Relaxed structures from a DFT study of Gd on Mo's site in MoTe2 (P63/mmc)

They can include metastable forms and reference structures, such as a clean host or a free molecule. Learned potentials proposed many of the starting structures, and made any amorphous part.

A periodic cell (GdMo37Te76, charge -2, atomic moments summing to 0.9 μB), relaxed in r2SCAN+rVV10:
114
Lattice="-12.3977 -9.2029 0 -14.1688 6.1353 0 -7.0844 0 -14.1809" pbc="T T T"
Te -17.54 -8.29 -12.516
Te -19.497 -4.902 -12.518
Te -28.256 -2.091 -12.469
Te -17.715 -1.954 -12.469
Te -9.045 0.912 -12.547
Te -16.009 -5.152 -12.366
Te -26.539 -5.134 -12.433
Te -23.002 -5.135 -12.409
Te -24.77 -2.051 -12.427
Te -14.206 -2.076 -12.437
Te -10.689 -2.092 -12.434
Te -21.273 -1.973 -12.441
Te -26.6 0.995 -12.438
Te -15.943 1.018 -12.448
Te -12.458 0.992 -12.443
Te -23.047 1.052 -12.439
Te -19.499 1.059 -12.431
Te -17.666 4.049 -12.441
Te -21.267 4.122 -12.409
Mo -15.807 -7.28 -10.635
Gd -19.523 -7.173 -10.635
Mo -28.298 -4.105 -10.636
Mo -24.78 -4.102 -10.636
Mo -14.188 -4.11 -10.635
Mo -21.285 -3.982 -10.635
Mo -17.752 -3.914 -10.635
Mo -8.943 -1.088 -10.635
Mo -26.552 -1.045 -10.635
Mo -23.029 -0.97 -10.635
Mo -19.481 -0.979 -10.636
Mo -15.95 -1.01 -10.636
Mo -12.454 -1.048 -10.636
Mo -24.846 2.01 -10.634
Mo -17.692 2.024 -10.636
Mo -14.196 2.024 -10.635
Mo -10.727 2 -10.636
Mo -21.279 2.065 -10.635
Mo -19.412 5.038 -10.635
Te -16.009 -5.152 -8.904
Te -23.003 -5.137 -8.864
Te -21.267 4.122 -8.861
Te -17.539 -8.29 -8.755
Te -12.431 -5.142 -8.831
Te -19.498 -4.901 -8.751
Te -28.255 -2.091 -8.801
Te -24.77 -2.053 -8.843
Te -14.206 -2.075 -8.834
Te -10.69 -2.091 -8.836
Te -21.271 -1.973 -8.829
Te -17.714 -1.953 -8.803
Te -15.944 1.016 -8.825
Te -12.458 0.992 -8.828
Te -23.046 1.052 -8.829
Te -19.5 1.059 -8.841
Te -17.664 4.048 -8.831
Te -14.141 4.07 -8.838
Te -9.045 0.912 -8.723
Te -19.48 -7.157 -5.356
Te -15.931 -7.155 -5.342
Te -12.395 -7.158 -5.329
Te -24.795 -4.086 -5.342
Te -21.26 -4.086 -5.345
Te -17.705 -4.085 -5.348
Te -14.168 -4.091 -5.342
Te -10.63 -4.092 -5.339
Te -23.027 -1.023 -5.339
Te -19.482 -1.02 -5.343
Te -15.936 -1.02 -5.34
Te -12.397 -1.024 -5.344
Te -8.853 -1.03 -5.346
Te -5.313 -1.028 -5.344
Te -21.254 2.045 -5.345
Te -17.711 2.045 -5.341
Te -14.17 2.047 -5.342
Te -10.632 2.049 -5.347
Te -15.94 5.115 -5.339
Mo -19.48 -5.109 -3.556
Mo -8.856 1.023 -3.557
Mo -5.312 1.022 -3.554
Mo -14.169 -8.181 -3.535
Mo -23.027 -5.112 -3.544
Mo -15.94 -5.109 -3.545
Mo -12.398 -5.11 -3.536
Mo -8.854 -5.112 -3.545
Mo -24.792 -2.047 -3.534
Mo -21.252 -2.043 -3.544
Mo -17.709 -2.044 -3.546
Mo -14.168 -2.045 -3.544
Mo -10.626 -2.045 -3.545
Mo -7.083 -2.049 -3.543
Mo -19.483 1.023 -3.544
Mo -15.939 1.025 -3.543
Mo -12.399 1.023 -3.546
Mo -17.711 4.089 -3.543
Mo -14.168 4.089 -3.545
Te -21.25 -4.092 -1.751
Te -8.853 -1.019 -1.753
Te -10.624 2.042 -1.752
Te -7.085 2.048 -1.76
Te -15.947 -7.154 -1.747
Te -12.396 -7.157 -1.734
Te -24.796 -4.096 -1.743
Te -17.712 -4.09 -1.748
Te -14.174 -4.088 -1.743
Te -10.621 -4.087 -1.744
Te -7.086 -4.092 -1.744
Te -23.019 -1.019 -1.742
Te -19.479 -1.022 -1.748
Te -15.94 -1.02 -1.746
Te -12.397 -1.021 -1.747
Te -5.314 -1.019 -1.748
Te -17.712 2.045 -1.747
Te -14.167 2.046 -1.744
Te -15.939 5.107 -1.742

A periodic cell (GdMo17Te36, net moment 1 μB), relaxed in HSE06 with forces of up to 0.12 eV/Å left:
54
Lattice="10.6266 0 0 5.3133 9.2029 0 0 0 14.1809" pbc="T T T"
Te 1.968 0.907 1.657
Te 8.672 0.919 1.671
Te 5.325 0.993 1.667
Te 10.627 4.331 1.662
Te 8.893 7.183 1.716
Te 12.372 7.192 1.667
Te 3.486 4.062 1.805
Te 7.093 4.071 1.818
Te 5.296 7.18 1.818
Mo 3.689 1.959 3.542
Mo 6.941 1.95 3.542
Gd 10.639 2.052 3.542
Mo 5.267 5.089 3.542
Mo 8.845 5.245 3.543
Mo 12.402 5.292 3.543
Mo 7.191 8.109 3.542
Mo 14.012 8.106 3.542
Mo 10.654 8.199 3.542
Te 3.487 4.061 5.28
Te 7.093 4.07 5.265
Te 5.297 7.18 5.267
Te 1.97 0.907 5.424
Te 8.674 0.92 5.412
Te 5.326 0.991 5.416
Te 10.627 4.327 5.424
Te 8.894 7.183 5.368
Te 12.374 7.191 5.417
Te 3.544 2.047 8.866
Te 7.083 2.047 8.866
Te 10.627 2.046 8.86
Te 5.312 5.113 8.854
Te 8.85 5.112 8.864
Te 12.4 5.113 8.865
Te 7.081 8.177 8.865
Te 10.624 8.181 8.865
Te 14.171 8.18 8.864
Mo 1.775 1.027 10.634
Mo 5.318 1.027 10.634
Mo 8.862 1.029 10.634
Mo 3.552 4.097 10.633
Mo 7.081 4.098 10.634
Mo 10.63 4.095 10.633
Mo 5.316 7.154 10.633
Mo 8.857 7.16 10.633
Mo 12.402 7.163 10.632
Te 3.543 2.047 12.402
Te 7.085 2.047 12.403
Te 10.627 2.046 12.407
Te 5.312 5.112 12.412
Te 8.85 5.112 12.402
Te 12.401 5.114 12.4
Te 7.081 8.176 12.402
Te 10.625 8.179 12.402
Te 14.17 8.178 12.401

A periodic cell (GdMo17Te36, charge -1), relaxed in HSE06 with forces of up to 0.12 eV/Å left:
54
Lattice="10.6266 0 0 5.3133 9.2029 0 0 0 14.1809" pbc="T T T"
Te 10.625 4.321 1.643
Te 1.951 0.919 1.67
Te 8.695 0.931 1.662
Te 5.333 0.993 1.703
Te 8.888 7.17 1.705
Te 12.378 7.186 1.706
Te 3.506 4.071 1.829
Te 7.101 4.072 1.804
Te 5.309 7.186 1.813
Mo 3.666 1.942 3.542
Mo 6.999 1.984 3.542
Gd 10.616 2.089 3.541
Mo 5.313 5.112 3.542
Mo 8.836 5.235 3.542
Mo 12.372 5.263 3.542
Mo 7.204 8.104 3.541
Mo 14.059 8.138 3.542
Mo 10.628 8.18 3.542
Te 3.506 4.07 5.255
Te 7.102 4.071 5.28
Te 5.311 7.186 5.272
Te 1.951 0.919 5.411
Te 8.695 0.93 5.422
Te 5.332 0.991 5.38
Te 10.624 4.318 5.441
Te 8.888 7.169 5.379
Te 12.378 7.185 5.378
Te 3.545 2.046 8.863
Te 7.083 2.047 8.863
Te 10.627 2.045 8.858
Te 5.312 5.112 8.852
Te 8.851 5.111 8.862
Te 12.401 5.112 8.861
Te 7.082 8.177 8.862
Te 10.626 8.181 8.862
Te 14.169 8.179 8.861
Mo 1.776 1.025 10.632
Mo 5.317 1.025 10.634
Mo 8.86 1.026 10.632
Mo 3.55 4.096 10.632
Mo 7.081 4.096 10.633
Mo 10.631 4.094 10.632
Mo 5.316 7.154 10.632
Mo 8.858 7.16 10.632
Mo 12.401 7.16 10.631
Te 3.544 2.046 12.403
Te 7.085 2.046 12.403
Te 10.628 2.044 12.406
Te 5.312 5.112 12.412
Te 8.852 5.111 12.402
Te 12.401 5.113 12.402
Te 7.082 8.176 12.402
Te 10.626 8.177 12.402
Te 14.169 8.177 12.401

A periodic cell (GdMo17Te36, charge -2, net moment 1 μB), relaxed in HSE06 with forces of up to 0.10 eV/Å left:
54
Lattice="10.6266 0 0 5.3133 9.2029 0 0 0 14.1809" pbc="T T T"
Te 1.944 0.923 1.648
Te 8.71 0.936 1.648
Te 5.347 0.999 1.701
Te 10.628 4.307 1.653
Te 12.394 7.208 1.707
Te 3.485 4.057 1.846
Te 7.1 4.079 1.81
Te 5.312 7.167 1.801
Te 8.878 7.181 1.762
Mo 3.649 1.909 3.542
Mo 7.004 1.99 3.542
Gd 10.624 2.051 3.542
Mo 5.303 5.106 3.542
Mo 8.859 5.19 3.542
Mo 12.346 5.279 3.543
Mo 7.13 8.149 3.542
Mo 14.101 8.125 3.543
Mo 10.659 8.209 3.542
Te 3.485 4.057 5.239
Te 7.101 4.079 5.273
Te 5.313 7.167 5.285
Te 8.878 7.18 5.322
Te 1.945 0.922 5.435
Te 8.71 0.935 5.436
Te 5.348 0.998 5.384
Te 10.627 4.305 5.433
Te 12.394 7.206 5.378
Te 5.31 5.111 8.849
Te 3.545 2.046 8.859
Te 7.084 2.048 8.861
Te 10.628 2.047 8.856
Te 8.851 5.113 8.858
Te 12.4 5.114 8.858
Te 7.082 8.177 8.858
Te 10.624 8.18 8.857
Te 14.171 8.18 8.859
Mo 1.777 1.025 10.631
Mo 5.318 1.025 10.633
Mo 8.862 1.028 10.632
Mo 3.55 4.096 10.632
Mo 7.08 4.098 10.632
Mo 10.63 4.097 10.632
Mo 5.316 7.152 10.631
Mo 8.857 7.16 10.631
Mo 12.401 7.163 10.631
Te 3.544 2.045 12.406
Te 7.085 2.047 12.405
Te 10.628 2.046 12.407
Te 5.31 5.11 12.415
Te 8.851 5.113 12.405
Te 12.4 5.114 12.404
Te 7.082 8.177 12.405
Te 10.625 8.178 12.407
Te 14.171 8.178 12.403

A periodic cell (GdMo17Te36, charge -3), relaxed in HSE06:
54
Lattice="10.6266 0 0 5.3133 9.2029 0 0 0 14.1809" pbc="T T T"
Te 1.94 0.94 1.647
Te 8.713 0.941 1.648
Te 10.639 4.28 1.648
Te 5.333 1.016 1.738
Te 12.4 7.181 1.744
Te 3.526 4.081 1.827
Te 7.116 4.088 1.807
Te 5.327 7.187 1.807
Te 8.885 7.177 1.773
Mo 3.618 1.977 3.545
Mo 7.028 2.009 3.543
Gd 10.636 2.047 3.546
Mo 5.33 5.123 3.544
Mo 8.88 5.176 3.544
Mo 12.376 5.207 3.544
Mo 14.115 8.149 3.545
Mo 7.15 8.165 3.545
Mo 10.654 8.199 3.544
Te 3.526 4.081 5.262
Te 7.116 4.088 5.279
Te 5.327 7.186 5.284
Te 8.886 7.176 5.316
Te 12.401 7.18 5.344
Te 1.942 0.939 5.442
Te 8.716 0.942 5.438
Te 5.334 1.015 5.35
Te 10.639 4.279 5.442
Te 5.325 5.12 8.85
Te 3.558 2.054 8.86
Te 7.095 2.054 8.862
Te 10.641 2.055 8.859
Te 8.864 5.121 8.86
Te 12.413 5.121 8.859
Te 7.095 8.184 8.859
Te 10.637 8.188 8.858
Te 14.183 8.187 8.859
Mo 1.79 1.032 10.634
Mo 5.329 1.033 10.637
Mo 8.872 1.034 10.635
Mo 3.563 4.104 10.635
Mo 7.094 4.104 10.635
Mo 10.643 4.106 10.636
Mo 5.329 7.161 10.635
Mo 8.869 7.167 10.635
Mo 12.414 7.169 10.634
Te 3.557 2.054 12.412
Te 7.097 2.054 12.411
Te 10.641 2.053 12.412
Te 5.326 5.119 12.421
Te 8.863 5.121 12.411
Te 12.414 5.122 12.41
Te 7.095 8.184 12.411
Te 10.638 8.185 12.412
Te 14.182 8.186 12.409

A periodic cell (GdMo17Te36, charge +1), relaxed in DD-RSH-CAM with forces of up to 0.16 eV/Å left:
54
Lattice="10.6266 0 0 5.3133 9.2029 0 0 0 14.1809" pbc="T T T"
Te 2.017 0.896 1.677
Te 8.647 0.902 1.699
Te 5.34 1.004 1.678
Te 10.641 4.38 1.679
Te 8.928 7.203 1.722
Te 12.389 7.195 1.679
Te 3.494 4.064 1.831
Te 7.116 4.075 1.866
Te 5.312 7.19 1.865
Gd 10.654 2.068 3.53
Mo 6.918 1.949 3.591
Mo 3.73 1.972 3.577
Mo 5.272 5.087 3.586
Mo 8.858 5.291 3.583
Mo 12.435 5.317 3.58
Mo 7.238 8.098 3.576
Mo 14.003 8.082 3.589
Mo 10.675 8.21 3.576
Te 3.486 4.057 5.323
Te 7.127 4.077 5.297
Te 5.325 7.201 5.294
Te 1.981 0.908 5.423
Te 8.688 0.924 5.415
Te 10.633 4.337 5.431
Te 8.926 7.202 5.428
Te 5.327 0.998 5.478
Te 12.381 7.185 5.479
Te 3.53 2.037 8.835
Te 7.076 2.038 8.832
Te 10.618 2.038 8.828
Te 5.303 5.104 8.821
Te 8.844 5.101 8.834
Te 12.388 5.1 8.834
Te 7.072 8.175 8.835
Te 10.617 8.176 8.836
Te 14.161 8.174 8.832
Mo 1.762 1.023 10.607
Mo 5.31 1.023 10.6
Mo 8.854 1.022 10.601
Mo 3.544 4.09 10.6
Mo 7.072 4.09 10.6
Mo 10.621 4.084 10.604
Mo 5.309 7.146 10.598
Mo 8.849 7.154 10.598
Mo 12.393 7.155 10.597
Te 3.535 2.043 12.376
Te 7.075 2.041 12.374
Te 10.614 2.038 12.387
Te 5.304 5.106 12.384
Te 8.839 5.106 12.374
Te 12.393 5.107 12.372
Te 7.072 8.166 12.374
Te 10.618 8.172 12.371
Te 14.161 8.169 12.372

A periodic cell (GdMo17Te36, net moment 1 μB), relaxed in DD-RSH-CAM with forces of up to 0.16 eV/Å left:
54
Lattice="10.6266 0 0 5.3133 9.2029 0 0 0 14.1809" pbc="T T T"
Te 1.974 0.905 1.642
Te 10.628 4.338 1.647
Te 8.671 0.919 1.658
Te 5.326 0.993 1.659
Te 8.893 7.183 1.712
Te 12.372 7.193 1.659
Te 3.485 4.061 1.8
Te 7.093 4.069 1.815
Te 5.294 7.182 1.816
Mo 6.943 1.945 3.542
Mo 3.689 1.957 3.542
Gd 10.643 2.055 3.542
Mo 5.266 5.088 3.542
Mo 8.847 5.242 3.543
Mo 12.4 5.293 3.543
Mo 7.19 8.111 3.542
Mo 14.008 8.11 3.542
Mo 10.655 8.199 3.542
Te 3.485 4.06 5.285
Te 7.093 4.067 5.268
Te 5.295 7.182 5.269
Te 1.976 0.905 5.439
Te 8.673 0.919 5.424
Te 5.327 0.991 5.424
Te 10.628 4.333 5.439
Te 8.894 7.182 5.372
Te 12.374 7.192 5.425
Te 5.312 5.112 8.849
Te 3.544 2.047 8.862
Te 7.083 2.047 8.862
Te 10.627 2.046 8.855
Te 8.85 5.112 8.86
Te 12.4 5.112 8.861
Te 7.081 8.177 8.861
Te 10.624 8.181 8.862
Te 14.171 8.18 8.861
Mo 1.774 1.027 10.633
Mo 5.318 1.028 10.635
Mo 8.862 1.029 10.634
Mo 3.552 4.098 10.633
Mo 7.08 4.098 10.634
Mo 10.63 4.095 10.634
Mo 5.316 7.153 10.633
Mo 8.857 7.16 10.633
Mo 12.402 7.163 10.632
Te 3.542 2.047 12.406
Te 7.085 2.047 12.407
Te 10.627 2.045 12.412
Te 5.312 5.112 12.417
Te 8.85 5.112 12.406
Te 12.401 5.114 12.404
Te 7.081 8.176 12.406
Te 10.625 8.178 12.405
Te 14.17 8.178 12.405

A periodic cell (GdMo17Te36, charge -1), relaxed in DD-RSH-CAM with forces of up to 0.11 eV/Å left:
54
Lattice="10.6266 0 0 5.3133 9.2029 0 0 0 14.1809" pbc="T T T"
Te 8.694 0.93 1.643
Te 10.625 4.327 1.631
Te 1.954 0.916 1.656
Te 5.334 0.993 1.696
Te 8.888 7.17 1.698
Te 12.379 7.187 1.7
Te 3.504 4.07 1.827
Te 7.101 4.071 1.802
Te 5.31 7.189 1.811
Mo 3.662 1.936 3.542
Mo 7.003 1.978 3.542
Gd 10.615 2.089 3.541
Mo 5.31 5.114 3.542
Mo 8.84 5.237 3.542
Mo 12.368 5.262 3.542
Mo 7.207 8.107 3.541
Mo 14.056 8.142 3.542
Mo 10.629 8.179 3.542
Te 3.504 4.069 5.257
Te 7.102 4.071 5.282
Te 5.312 7.189 5.274
Te 1.955 0.915 5.424
Te 8.695 0.929 5.441
Te 5.333 0.99 5.388
Te 8.888 7.169 5.386
Te 12.379 7.185 5.385
Te 10.624 4.323 5.454
Te 5.311 5.112 8.848
Te 3.545 2.046 8.859
Te 7.083 2.047 8.859
Te 10.627 2.044 8.854
Te 8.851 5.11 8.858
Te 12.401 5.112 8.857
Te 7.082 8.176 8.858
Te 10.625 8.18 8.858
Te 14.169 8.178 8.857
Mo 1.776 1.025 10.632
Mo 5.317 1.026 10.634
Mo 8.861 1.026 10.632
Mo 3.551 4.096 10.632
Mo 7.081 4.097 10.633
Mo 10.631 4.094 10.632
Mo 5.316 7.154 10.632
Mo 8.858 7.159 10.631
Mo 12.401 7.16 10.632
Te 3.543 2.046 12.407
Te 7.085 2.046 12.407
Te 10.627 2.044 12.41
Te 5.312 5.112 12.417
Te 8.852 5.111 12.405
Te 12.401 5.112 12.406
Te 7.082 8.175 12.406
Te 10.626 8.177 12.406
Te 14.169 8.177 12.405

A periodic cell (GdMo17Te36, charge -2, net moment 1 μB), relaxed in DD-RSH-CAM with forces of up to 0.14 eV/Å left:
54
Lattice="10.6266 0 0 5.3133 9.2029 0 0 0 14.1809" pbc="T T T"
Te 1.947 0.92 1.63
Te 8.708 0.934 1.635
Te 10.629 4.314 1.639
Te 5.345 0.998 1.692
Te 12.392 7.207 1.699
Te 3.483 4.056 1.844
Te 7.103 4.078 1.81
Te 5.312 7.169 1.799
Te 8.879 7.183 1.754
Mo 3.644 1.904 3.542
Mo 7.003 1.98 3.541
Gd 10.63 2.054 3.542
Mo 5.301 5.106 3.542
Mo 8.868 5.197 3.542
Mo 12.343 5.279 3.543
Mo 14.092 8.126 3.543
Mo 7.136 8.154 3.542
Mo 10.659 8.209 3.542
Te 3.483 4.056 5.24
Te 7.104 4.078 5.273
Te 5.313 7.169 5.287
Te 8.879 7.181 5.331
Te 5.346 0.997 5.392
Te 10.628 4.311 5.447
Te 12.393 7.205 5.387
Te 1.948 0.92 5.453
Te 8.709 0.934 5.45
Te 5.31 5.111 8.844
Te 3.545 2.046 8.855
Te 7.083 2.047 8.857
Te 10.628 2.046 8.852
Te 8.85 5.112 8.854
Te 12.4 5.114 8.854
Te 7.082 8.176 8.854
Te 10.624 8.18 8.853
Te 14.171 8.179 8.855
Mo 1.777 1.025 10.631
Mo 5.318 1.025 10.633
Mo 8.862 1.028 10.631
Mo 3.55 4.096 10.632
Mo 7.08 4.098 10.632
Mo 10.63 4.097 10.632
Mo 5.316 7.152 10.631
Mo 8.857 7.16 10.631
Mo 12.401 7.163 10.631
Te 3.544 2.045 12.409
Te 7.085 2.047 12.409
Te 10.628 2.046 12.411
Te 5.31 5.11 12.419
Te 8.85 5.113 12.409
Te 12.4 5.114 12.408
Te 7.081 8.176 12.409
Te 10.624 8.178 12.41
Te 14.171 8.178 12.407

A periodic cell (GdMo17Te36, charge -3), relaxed in DD-RSH-CAM with forces of up to 0.12 eV/Å left:
54
Lattice="10.6266 0 0 5.3133 9.2029 0 0 0 14.1809" pbc="T T T"
Te 1.945 0.937 1.634
Te 8.709 0.939 1.634
Te 10.64 4.286 1.636
Te 5.334 1.016 1.732
Te 12.4 7.182 1.738
Te 3.525 4.08 1.826
Te 7.117 4.087 1.805
Te 5.326 7.189 1.806
Te 8.885 7.177 1.769
Mo 3.617 1.97 3.545
Mo 7.03 2.004 3.542
Gd 10.636 2.047 3.546
Mo 5.33 5.123 3.544
Mo 8.885 5.177 3.544
Mo 12.37 5.209 3.544
Mo 7.153 8.169 3.545
Mo 10.653 8.199 3.544
Mo 14.112 8.154 3.546
Te 3.524 4.08 5.263
Te 7.118 4.086 5.28
Te 5.327 7.188 5.286
Te 8.886 7.176 5.321
Te 5.335 1.015 5.356
Te 12.401 7.181 5.351
Te 1.948 0.936 5.455
Te 8.711 0.94 5.452
Te 10.639 4.286 5.455
Te 5.325 5.12 8.844
Te 3.558 2.054 8.856
Te 7.095 2.054 8.858
Te 10.64 2.054 8.855
Te 8.864 5.12 8.856
Te 12.413 5.121 8.854
Te 7.095 8.183 8.855
Te 10.636 8.188 8.854
Te 14.183 8.187 8.855
Mo 1.791 1.031 10.634
Mo 5.329 1.033 10.637
Mo 8.872 1.034 10.635
Mo 3.564 4.104 10.635
Mo 7.093 4.105 10.635
Mo 10.643 4.106 10.637
Mo 5.329 7.16 10.635
Mo 8.869 7.167 10.635
Mo 12.414 7.168 10.633
Te 3.556 2.054 12.416
Te 7.097 2.054 12.416
Te 10.641 2.053 12.415
Te 5.326 5.119 12.426
Te 8.863 5.121 12.415
Te 12.414 5.122 12.414
Te 7.095 8.184 12.414
Te 10.638 8.185 12.416
Te 14.182 8.186 12.412

A periodic cell (GdMo17Te36, charge +1), relaxed in HSE06:
54
Lattice="10.6266 0 0 5.3133 9.2029 0 0 0 14.1809" pbc="T T T"
Te 1.994 0.903 1.696
Te 8.662 0.91 1.708
Te 5.33 1 1.673
Te 10.636 4.354 1.695
Te 8.924 7.196 1.688
Te 12.381 7.186 1.675
Te 3.506 4.071 1.828
Te 7.126 4.076 1.849
Te 5.319 7.203 1.85
Gd 10.644 2.063 3.534
Mo 6.915 1.95 3.571
Mo 3.735 1.974 3.565
Mo 5.295 5.101 3.572
Mo 8.845 5.323 3.569
Mo 12.437 5.319 3.568
Mo 7.265 8.071 3.563
Mo 14 8.082 3.57
Mo 10.656 8.198 3.564
Te 3.502 4.066 5.307
Te 7.131 4.073 5.29
Te 5.324 7.209 5.286
Te 1.973 0.912 5.404
Te 8.683 0.923 5.401
Te 10.631 4.326 5.414
Te 8.924 7.199 5.443
Te 5.323 0.995 5.458
Te 12.377 7.182 5.459
Te 3.534 2.04 8.847
Te 7.074 2.04 8.844
Te 10.618 2.037 8.837
Te 5.304 5.105 8.832
Te 8.842 5.104 8.845
Te 12.392 5.103 8.845
Te 7.074 8.173 8.846
Te 10.618 8.176 8.85
Te 14.162 8.172 8.843
Mo 1.763 1.021 10.614
Mo 5.308 1.022 10.613
Mo 8.852 1.021 10.611
Mo 3.544 4.09 10.612
Mo 7.072 4.09 10.612
Mo 10.621 4.084 10.611
Mo 5.308 7.146 10.61
Mo 8.849 7.154 10.611
Mo 12.394 7.154 10.61
Te 3.534 2.042 12.381
Te 7.075 2.041 12.38
Te 10.615 2.038 12.389
Te 5.305 5.106 12.39
Te 8.842 5.105 12.379
Te 12.392 5.106 12.378
Te 7.072 8.169 12.38
Te 10.619 8.172 12.377
Te 14.161 8.17 12.378

A periodic cell (GdMo17Te36, charge +1), relaxed in DD-RSH-CAM:
54
Lattice="10.6266 0 0 5.3133 9.2029 0 0 0 14.1809" pbc="T T T"
Te 1.983 0.908 1.68
Te 8.692 0.926 1.669
Te 5.338 0.997 1.672
Te 10.632 4.344 1.685
Te 8.912 7.194 1.677
Te 12.381 7.2 1.674
Te 3.498 4.068 1.825
Te 7.12 4.081 1.823
Te 5.319 7.19 1.826
Gd 10.636 2.05 3.542
Mo 3.719 1.947 3.557
Mo 6.956 1.959 3.555
Mo 5.301 5.098 3.554
Mo 8.854 5.293 3.555
Mo 12.397 5.314 3.557
Mo 7.241 8.091 3.55
Mo 14.03 8.111 3.555
Mo 10.64 8.192 3.555
Te 3.499 4.067 5.285
Te 7.121 4.081 5.285
Te 5.323 7.19 5.28
Te 1.977 0.912 5.414
Te 8.702 0.931 5.429
Te 5.34 0.994 5.436
Te 10.631 4.332 5.416
Te 8.91 7.194 5.431
Te 12.383 7.2 5.436
Te 10.618 2.038 8.844
Te 5.302 5.103 8.839
Te 3.535 2.039 8.851
Te 7.074 2.04 8.853
Te 8.842 5.104 8.851
Te 12.391 5.105 8.85
Te 7.072 8.171 8.853
Te 10.618 8.175 8.856
Te 14.162 8.171 8.852
Mo 1.765 1.021 10.623
Mo 5.308 1.022 10.622
Mo 8.854 1.022 10.622
Mo 3.543 4.09 10.621
Mo 7.071 4.09 10.622
Mo 10.621 4.087 10.622
Mo 5.307 7.145 10.621
Mo 8.849 7.154 10.622
Mo 12.395 7.153 10.622
Te 3.534 2.042 12.394
Te 7.075 2.042 12.393
Te 10.618 2.039 12.4
Te 5.302 5.105 12.405
Te 8.842 5.105 12.392
Te 12.391 5.107 12.394
Te 7.072 8.17 12.394
Te 10.619 8.174 12.391
Te 14.162 8.171 12.393
